Simulation summary

Within DFT (PBEsol), CdAu₃ (I4/mmm, tetragonal) (fixed Au₃In cell) is found to have a density of states within about 0.2 eV of the Fermi level of 0.293 states/eV per atom and a mean Fermi velocity of 12.83 10⁵ m/s.

Within HSE06 hybrid DFT, ordered MgPbSb₀.₅P₀.₅As (P1, triclinic) is found to have a density of 5.327 g/cm³, a mean distance to the nearest neighbour of 2.633 Å, a lattice constant a of 6.196 Å, a lattice constant b of 6.219 Å, a lattice constant c of 12.39 Å and a mean distance from the Pb site to its 4 nearest neighbours of 2.729 Å.

Within DFT (PBEsol), CoMg₂O₃ (Immm, orthorhombic) (remark: not the ground state) is found to have a net moment of 0.0 μB/atom.

Within GAM, Co₆TiTa (I4mm, tetragonal) (remark: doubtful) is found to have a calculated band gap of 0.0 eV.

AlAg₃Co₄ (Cm, monoclinic) (spin-restricted) was studied in DFT (PBEsol), where its density of states within about 0.2 eV of the Fermi level equals 1.425 states/eV per atom and its energy relative to the ferromagnetic start equals 125.9 meV per Co atom.

Within revM06, LaBr3 (P63/mmc) is found to have a calculated band gap of 5.4 eV. Measurements on LaBr3 (P63/m) find an optical gap of 5.4 eV (10 K, synchrotron luminescence excitation spectra).

Ni₂UP₂ (P4/nmm, tetragonal) was studied in DFT (PBEsol) (remark: doubtful), where its net moment equals 0.4 μB/atom.

Within SOGGA11, In₇As₃Sb₄ (R3, rhombohedral) (remark: doubtful: it includes the strain energy of another functional's geometry) is found to have an energy of formation of 0.0 eV/atom.

Ge₂ZnO₂Cl₂ (C2/m, monoclinic) was studied in r2SCAN+rVV10, where its mean distance from the Ge site to its 3 nearest neighbours equals 2.041 Å.

Within HSEsol, Ag₃Pd (P6₃/mmc, hexagonal) is found to have a calculated band gap of 0.0 eV.

Within DFT-LDA, InAlCu₂Y (I4mm, tetragonal) (under an applied pressure of 5 GPa) is found to have a density of states within about 0.2 eV of the Fermi level of 0.533 states/eV per atom.

BiNiPd₆ (P4/mmm, tetragonal) (ε_[001] = +1%, uniaxial) was studied in HSE06 hybrid DFT, where its net moment equals 0.3 μB/atom.

Within PET-OMAD-S (machine-learned potential), NbVRu3Si2 (R3m) (remark: without LO-TO splitting) is found to have a top optical phonon of 339 cm-1.

PtCo₃Ge₄ (C2/m, monoclinic) (fixed Co₃NiGe₄ cell) was studied in HSE12s, where its calculated band gap equals 0.0 eV.

Within MACE-MPA-0 (machine-learned potential), Hg₃Pb₂SeTe₄ (I4mm, tetragonal) (remark: without LO-TO splitting) is found to have a top optical phonon of 143 cm-1.

Within WC, NiKO₆I (P312, trigonal) (+2.4% strain along [0001], no Poisson relaxation) is found to have a calculated band gap of 1.3 eV.

Within DFT-LDA, LiBi (R-3m) is found to have a density of states within about 0.2 eV of the Fermi level of 0.369 states/eV per atom and a mean Fermi velocity of 9.773 10⁵ m/s.

Within DFT (PBEsol), Ga₂Hf₂Fe (P4/mbm, tetragonal) is found to have an energy of formation of -0.4 eV/atom.

Within HSE06 hybrid DFT, Ta2RuSi2 (P4/mbm) (remark: doubtful: it includes the strain energy of another functional's geometry) is found to have an energy of formation of -0.7 eV/atom.

Ca3Fe2O5I2 (I4/mmm) was studied in DFT (PBEsol) (remark: doubtful: two programs disagree under PBEsol), where its density of states within about 0.4 eV of the Fermi level equals 0.412 states/eV per atom.

Within mBJ, ordered Mg₀.₅Zn₀.₅ZrP₂O₈ (C2/m, monoclinic) is found to have a calculated smallest direct gap of 4.538 eV.

Within PBEsol+SOC, Pd₄FeV (Cmmm, orthorhombic) (remark: doubtful) is found to have a net moment of 0.0 μB/atom.

V₂SnTe₃Se₃ (P3m1, trigonal) was studied in rev-vdW-DF2, where its density equals 6.258 g/cm³, its mean distance to the nearest neighbour equals 2.663 Å, its lattice constant a equals 3.645 Å, its lattice constant c equals 19.38 Å and its mean distance from the V site to its 6 nearest neighbours equals 2.627 Å.

Within DFT (PBEsol), Pd₉Fe₇ (I4/mmm, tetragonal) (+1% biaxial strain parallel to (110)) (remark: not the ground state) is found to have a lattice constant a of 7.733 Å, a lattice constant c of 7.262 Å, a density of 10.32 g/cm³, a mean distance to the nearest neighbour of 2.605 Å, a shortest distance from Pd to its first shell of neighbours of 2.587 Å and a longest distance from Pd to its first shell of neighbours of 2.797 Å.

TiW₄TaN₆ (P6̄m2, hexagonal) was studied in HSE06 hybrid DFT, where its density of states within about 0.4 eV of the Fermi level equals 0.335 states/eV per atom.

Within DFT (PBEsol), MnLa₂CdO₆ (R3, rhombohedral) (R3 configuration, 43% heteroatomic pairs) is found to have a net moment of 0.3 μB/atom.

Within HSE06+D3, GeH₄ (I4̄3m, cubic) (under an applied pressure of 1 GPa) is found to have a volume of 13 Å³/atom.

CrPd3 (I4/mmm) was studied in PBEsol+DMFT, where its largest lasting moment of a d shell in the paramagnet equals 4.263 μB and its largest instantaneous moment of a d shell equals 4.363 μB.

CoPd4In5 (P4/mmm) was studied in MACE-MPA-0 (machine-learned potential), where its shear modulus (Hill average) equals 29.57 GPa, its Young's modulus (Hill average) equals 81.52 GPa, its elastic constant C11 equals 129.6 GPa, its elastic constant C12 equals 100.0 GPa, its elastic constant C13 equals 104.3 GPa and its elastic constant C33 equals 128.8 GPa.

ordered Cd₀.₈Zn₀.₂Se₀.₂Te₀.₈ (Cm, monoclinic) was studied in PET-MAD-S 1.6 (machine-learned potential), where its lowest optical phonon at the zone centre (negative if imaginary) equals 30.67 cm⁻¹.

ScSCl (R3m, rhombohedral) was studied in HSE06+BSE, where its binding energy of the lowest direct exciton equals 1.134 eV, its energy of the lowest bright exciton equals 2.732 eV and its refractive index at 589 nm with excitons equals 2.187.

Within r2SCAN meta-GGA, stannite-type ZnCu₂SiTe₄ (+1.6% biaxial strain parallel to (001)) is found to have an energy relative to the unstrained cell of 3.093 meV/atom and a mean in-plane stress, positive in tension of 1.125 GPa.